Crystal, Symmetry, Case, Functional, Remark, Result, experiment
Bi₄PtNi₃Ti₃, #8, -, SevenNet-0 (machine-learned potential), -, formation energy -0.35 eV/atom, -
AuLiF₂, #166, -, r2SCAN meta-GGA, -, formation energy -2.03 eV/atom, -
Sr₄GeSeCl₂, #10, -, r2SCAN meta-GGA, -, mass density 3.749 g/cm3; avg. NN distance r_NN 3.086 Å; lattice parameter a 7.581 Å; cell parameter along the b axis 4.552 Å; lattice constant c 7.834 Å; β (conventional cell) 110.2 °, -
Ga₂MgSe₄, #111, -, r2SCAN meta-GGA, doubtful, hole effective mass m_h* harmonically averaged over directions 0.842 m_0, -
Sr₃Ga₃Ge₂TaO₁₄, #150, +1% isotropic strain within the (0001) plane, TM, -, electron effective mass 0.40 m_0, -
Ni4V2Ge5, Ibam, -1% uniaxial strain along [100], DFT (PBEsol), -, density of states N(E) averaged over approximately E_F ± 0.4 eV 0.696 states/eV per atom; total energy per atom referenced to zero strain 0.895 meV/atom; σ_uniaxial (tensile > 0) -2.131 GPa, -
B₅Al₃PSb₇, #25, -, WC, -, theoretical electronic band gap 0.00 eV, -
Nb2Ir5Mn, Amm2, -, PET-OMat-S (machine-learned potential), -, VRH shear modulus G 146.4 GPa; modulus of elasticity (Hill average) 357.0 GPa; Poisson's ratio (Hill) 0.220; isotropic aggregate V_P 4.943 km/s; v_t (polycrystal) 2.963 km/s; Debye temperature from elastic wave velocities 396.1 K, -
InRu₂Y₃, #123, -, HSE06 hybrid DFT, without LO-TO splitting, maximum zone-center phonon frequency (no LO-TO splitting) 220 cm-1, -
Zr₃Mg₅, #139, -, HSE06 hybrid DFT, -, atomic volume 22.1 Å³ per atom, -
LiYBaS₃, #11, -, LAK, doubtful, hole effective mass m_h* harmonically averaged over directions 1.123 m_0, -
CH₆BF₄N₃, #160, 4 GPa, HSE06+D3, -, "theoretical direct gap E_g,dir 7.418 eV; hole effective mass m_h* harmonically averaged over directions 2.816 m_0", CH6BF4N3 (R3m) at ambient pressure: optical gap 6.42 eV (UV transmission cut-off edge)
HgCd₂SnS₄, #121, -, rMS-RPBEl, -, electron effective mass 1.62 m_0, -
KAg3ZnC6N6, P312, -, SevenNet-0 (machine-learned potential), -, formation energy 0.14 eV/atom, -
UAu2Sn, R-3m, -, HSE06 hybrid DFT, -, theoretical electronic band gap 0.00 eV, -
Pt₄Cs₂SeS₅, #8, -, GW (G₀W₀@HSE06), -, "theoretical direct gap E_g,dir 2.533 eV", -